{"compound": "In2La2BaS7", "space_group": "Pbam", "method": "DFT-HSE06", "E_f [eV/atom]": -1.74}
{"compound": "RhGe", "space_group": "Pnma", "experiment": "formation enthalpy -113.8 kJ/mol (direct synthesis calorimetry)", "method": "AM05", "E_f [eV/atom]": -0.58}